{"compound": "ordered TaSnS3Te0.5Se0.5", "space_group": "No. 8", "method": "GGA-PBEsol", "average volume per atom [Å^3/atom]": 24.3}
{"compound": "Sr2CoO3Cl", "space_group": "No. 129", "system": "non-spin-polarized", "method": "GGA-PBEsol", "average volume per atom [Å^3/atom]": 14.7, "experimental value": "Sr2CoO3Cl (P4/nmm): volume = 15.22 Å³/atom (diffraction)"}